When Na2Zr2P2O in I4/mmm is calculated with r²SCAN+rVV10, the energy of formation is -1.46 eV per atom.
We ran r²SCAN on Li2CaAs2 in I4/mmm, no. 139 and found that its density is 3.54 g/cm³, its energy above competing phases is 25 meV/atom, its cohesive energy is 3.14 eV/atom and its states at Fermi level is 0.09 per eV per atom.
We ran r²SCAN+rVV10 on Bi2IBr in C2/m and found that its binding energy of chains is 241 meV/Å and its binding energy of chains without the dispersion term is 73 meV/Å.
We ran G0W0 from r²SCAN (with r²SCAN's spin-orbit coupling added) on Ra2ScSbO6 in Fm-3m, no. 225 and found that its calculated least direct gap by G0W0 with spin-orbit coupling is 5.59 eV and its calculated excess of the least direct gap over the band gap by G0W0 with spin-orbit coupling is 0.00 eV.
We ran r²SCAN on MgHg2TeO6 in R-3, no. 148 and found that its energy of formation is -1.23 eV per atom.
When Nb6PdAu in Pm-3 is calculated with r²SCAN+rVV10, the width of the hyperbolic range of photon energy is 0.00 eV, the chroma C* is 1, the lightness L* is 85, the redness a* is -1, the yellowness b* is -1 and the least plasma energy over polarisations is 3.37 eV.
We ran rev-vdW-DF2 on TiOF in Pmmn and found that its energy of formation is -3.18 eV per atom.
When LiBF4 in P3_121, no. 152 is calculated with r²SCAN, the electronic permittivity is 1.68, the lowest optical vibration is 32 cm⁻¹, the highest vibration at Γ, with the longitudinal shift is 1161 cm⁻¹ and the polar coupling factor 1/ε∞ − 1/ε0 is 0.320.
When SrAcAlO4 in C2/m, no. 12 is calculated with r²SCAN, the energy of formation is -3.41 eV per atom.
We ran DFT-LDA on Tl6Si2O7 in R-3, no. 148 and found that its energy of formation is -1.67 eV per atom.
When NaAlTe2 in I-42d, no. 122 is calculated with r²SCAN+rVV10, the density is 3.84 g/cm³, the energy above competing phases is 8 meV/atom and the cohesive energy is 3.27 eV/atom.
We ran r²SCAN on Nb2Se9 in P-1, no. 2 and found that its electronic permittivity by r2SCAN is 8.50.
We ran GGA-PBE on FePd2Cu in I4/mmm, no. 139 and found that its energy of formation is -0.11 eV per atom.
When Na3Li5Si2O8 in I41 is calculated with r²SCAN, the energy of formation is -2.45 eV per atom.
We ran r²SCAN on La2NSeF in P3m1, no. 156 and found that its volume is 21.6 Å³ per atom.
We ran r²SCAN on TaRuH3 in Pm-3m, no. 221 and found that its energy of formation is 0.23 eV per atom.
We ran Boltzmann equation in PET-MAD, on a structure that the potential relaxed and DFT didn't on Cd2Ge3O8 in C2/m, no. 12 (temperature: 300) and found that its share of the lattice thermal conductivity that is tunnelling between modes at 300 K by the Boltzmann equation in a learned potential is 5 %, its share of the heat-carrying phonons' scattering that is by four-phonon collisions at 300 K by the Boltzmann equation in a learned potential is 4 % and its free path beyond which half of the heat is carried at 300 K by the Boltzmann equation in a learned potential is 45.9 nm.
We ran GGA-PBEsol on HfGa5Al2B4 in P-3m1, no. 164 and found that its density is 6.44 g/cm³ and its states at Fermi level is 0.20 per eV per atom.
We ran r²SCAN on Rh3In in P6_3/mmc, no. 194 and found that its volume is 15.1 Å³ per atom.
We ran r²SCAN on Li2BaGeO4 in I-42m, no. 121 and found that its volume is 13.0 Å³ per atom.
When Li2Mg2HgCd5 in R-3m is calculated with r²SCAN, the volume is 19.8 Å³ per atom.
When K2Ag2SnSe4 in C222, no. 21 is calculated with r²SCAN+rVV10, the net moment is 0.00 μB per atom.
We ran r²SCAN on AgInS2 in R-3m, no. 166 and found that its energy of formation is -0.53 eV per atom.
We ran r²SCAN on Pd5As in C2/m, no. 12 and found that its width of the hyperbolic range of photon energy is 0.00 eV, its chroma C* is 5, its lightness L* is 82, its redness a* is 0.00, its yellowness b* is 5 and its least plasma energy over polarisations is 3.38 eV.
When RbNaBeI4 in Pnma is calculated with r²SCAN, the volume is 41.1 Å³ per atom.
When RbIF2 in Pnnm, no. 58 is calculated with r²SCAN+rVV10, the density is 4.12 g/cm³, the energy above competing phases is 65 meV/atom and the cohesive energy is 3.00 eV/atom.
When K3Nb2V3O14 in P31m, no. 157 is calculated with r²SCAN, the volume is 14.0 Å³ per atom.
We ran r²SCAN, at 300 K with vibrations on cubic Na2S and found that its volume at 300 K with vibrations by r2SCAN is 23.59 Å³ per atom. When Na2S (Fm-3m) is measured, the volume is 23.39 Å³/atom (diffraction).
We ran r²SCAN on Ba3Al2Ge2 in Immm, no. 71 and found that its phonon-limited resistivity at 300 K along the best direction is 50.78 μΩ cm, its ratio of the highest to the lowest resistivity by direction is 21.43, its phonon-limited resistivity at 77 K by Ziman's formula in r2SCAN is 18.34 μΩ cm, its rise of the phonon-limited resistivity with temperature at 300 K in r2SCAN is 0.355 % per K, its Drude lifetime of the electrons at 300 K in r2SCAN is 11.3 fs and its plasma energy in r2SCAN is 2.07 eV.
We ran r²SCAN on LiMgNiBe3 in R3m, no. 160 and found that its net moment is 0.00 μB per atom.
We ran r²SCAN on ZrSiTe in P4/nmm, no. 129 and found that its density is 5.91 g/cm³, its energy above competing phases is -36 meV/atom, its cohesive energy is 5.10 eV/atom and its states at Fermi level is 0.23 per eV per atom. Experimentally, ZrSiTe (P4/nmm) has a density of 6.309 g/cm³ (tetragonal, X-ray density from lattice parameters).
When Li6BeSi2 in P-6m2, no. 187 is calculated with r²SCAN, the density is 1.47 g/cm³, the energy above competing phases is 41 meV/atom, the cohesive energy is 2.71 eV/atom and the states at Fermi level is 0.13 per eV per atom.